Calculated properties

Q: What does DFT-r2SCAN give for TaBeB (Pnma)?
A: The formation energy is -0.55 eV atom⁻¹.

Task: estimate the DFT-PBE result for BaAl2S4 (I-4).
Answer: formation energy -1.45 eV atom⁻¹

Task: estimate the DFT-r2SCAN result for orthorhombic SrCeO₃.
Answer: net spin moment 0.00 μB per atom

Task: estimate the DFT-PBE result for Li₂TiF₆ (P4₂/mnm).
Answer: mean atomic volume 11.2 Å^3/atom
Experiment gives it a volume of 10.64 Å³/atom (diffraction).

Q: What does DFT-PBE give for Sc₂Zn₃In (R3̄m)?
A: The formation energy is -0.32 eV atom⁻¹.

Q: What does r²SCAN+rVV10 give for KBiO₂ (I4/mcm)?
A: The formation energy is -1.16 eV atom⁻¹.

Task: estimate the DFT-r2SCAN result for TbLuCF₂ (P3m1).
Answer: mean atomic volume 14.3 Å^3/atom

Task: estimate the PBE0 result for ordered Rb₀.₅K₀.₅F₂ (P4/nbm).
Answer: formation energy -1.83 eV atom⁻¹

Q: What does DFT-r2SCAN give for UPtAs (F4̄3m)?
A: The maximum local magnetic moment is 2.30 μB, the saturation magnetization is 0.00 T, the magnitude of the spin polarisation of the Fermi-level density of states is 0.0 % and the energy gain of the FM state over the most stable alternative spin configuration is -140.7 meV per magnetic atom.

Q: What does HSEsol give for MgTe₂O₅ (Pbcn)?
A: The net spin moment is 0.00 μB per atom.

Task: estimate the r²SCAN+U result for La₂CoTcO₆ (P2₁/c).
Answer: maximum local magnetic moment 2.53 μB, saturation magnetization 0.00 T and energy gain of the FM state over the most stable alternative spin configuration -99 meV per magnetic atom

Task: estimate the DFT-r2SCAN result for TiBH (R3̄m).
Answer: mean atomic volume 7.8 Å^3/atom

Task: estimate the DFT-HSE06 result for Ca₂MgSi₂O₇ (C2/c).
Answer: calculated smallest direct band-gap energy Eg,dir 6.03 eV, D_calc 2.88 g/cm^3 and decomposition energy ΔEd (compound minus competing phases) 74 meV atom⁻¹
In experiments on Ca2MgSi2O7 (akermanite, P-421m), the density is 2.94 g/cm³ (mineral specific gravity).

Task: estimate the vdW-DF-cx result for h-BN.
Answer: D_calc 2.34 g/cm^3 and decomposition energy ΔEd (compound minus competing phases) 42 meV atom⁻¹
As measured, it has a density of 2.27 g/cm³ (hexagonal, ceramic, sintered).

Q: What does r²SCAN+rVV10 give for KLiNb2O6 (P-3)?
A: The shear modulus G is 29.6 GPa and the modulus of elasticity is 75.7 GPa.

Task: estimate the DFT-r2SCAN result for NaCuF₄ (P2₁/c).
Answer: D_calc 3.72 g/cm^3, decomposition energy ΔEd (compound minus competing phases) -12 meV atom⁻¹ and cohesive energy per atom 3.56 eV atom⁻¹